Mg2CoH5 (magnesium cobalt hydride) (I4mm, #107) | r2SCAN | electronic permittivity by r2SCAN 6.87
Li3PS4 (lithium thiophosphate) (I-42m, #121) | r2SCAN | electronic permittivity by r2SCAN 3.92
LiAlO2 (lithium aluminum oxide) (P6_3mc, #186) | r2SCAN | electronic permittivity by r2SCAN 2.90
CsF2LuO (P4/mmm, #123) | r2SCAN | electronic permittivity by r2SCAN 2.99
Br3InSn (R3c, #161) | r2SCAN | electronic permittivity by r2SCAN 5.24
AlB2LuO6 (C2/c, #15) | r2SCAN | electronic permittivity by r2SCAN 3.38
Ba3ZnTa2O9 (barium zinc tantalate) (P-3m1, #164) | r2SCAN | electronic permittivity by r2SCAN 4.46
AsAt3Ba3 (Pmmm, #47) | r2SCAN | electronic permittivity by r2SCAN 4.81
BC2F2LiO4 (Cmcm, #63) | r2SCAN | electronic permittivity by r2SCAN 2.11
Ag3CsSe2 (C2/m, #12) | r2SCAN | electronic permittivity by r2SCAN 7.34
Cs2K3AgAs2 (C2221) | r2SCAN | electronic permittivity by r2SCAN 5.70
MgB2Se4 (I-4) | r2SCAN | electronic permittivity by r2SCAN 6.26
BN (boron nitride) (P6_3/mmc, #194) | r2SCAN | electronic permittivity by r2SCAN 3.70 [observed: electronic permittivity 4.95 (hexagonal, along a)]
GeP4Sr2 (Fdd2, #43) | r2SCAN | electronic permittivity by r2SCAN 20.57
KSH (potassium hydrogen sulfide) (P2_1/m, #11) | r2SCAN | electronic permittivity by r2SCAN 2.75
LiPO3 (I-42d) | r2SCAN | electronic permittivity by r2SCAN 2.38
CaCe(AsO4)2 (I-4m2) | r2SCAN | electronic permittivity by r2SCAN 4.26
Ba3Lu2O6 (R-3c, #167) | r2SCAN | electronic permittivity by r2SCAN 4.01
Cl4KTl3 (P4/mmm, #123) | r2SCAN | electronic permittivity by r2SCAN 4.30
Li2C2O4 (lithium oxalate) (C2/m, #12) | r2SCAN | electronic permittivity by r2SCAN 2.39
ArCaCl2 (R-3m) | r2SCAN | electronic permittivity by r2SCAN 2.29
HKO6P2 (P1, #1) | r2SCAN | electronic permittivity by r2SCAN 2.23
NaSO3F·H2O (Cc, #9) | r2SCAN | electronic permittivity by r2SCAN 2.03
ordered Sn0.5Ge0.5Se (Pmc2_1, #26) | r2SCAN | electronic permittivity by r2SCAN 14.24
LaCuOS (lanthanum copper oxysulfide) (P4/nmm, #129) | r2SCAN | electronic permittivity by r2SCAN 6.65
scheelite-type AgTcO4 (I41/a) | r2SCAN | electronic permittivity by r2SCAN 5.12
antiferrodistortive STO | r2SCAN | electronic permittivity by r2SCAN 5.65 [observed: SrTiO3 (cubic perovskite, Pm-3m): electronic permittivity 5.1 (single crystal, ellipsometry)]
Ca5SnBr6 (C2/m) | r2SCAN | electronic permittivity by r2SCAN 4.40
CsS2Y (R-3m, #166) | r2SCAN | electronic permittivity by r2SCAN 4.61
BeO5Sm2Sr (P222_1, #17) | r2SCAN | electronic permittivity by r2SCAN 4.20
Ta3O7F (Cmm2) | r2SCAN | electronic permittivity by r2SCAN 5.04
BBaF7Mg (R-3, #148) | r2SCAN | electronic permittivity by r2SCAN 2.00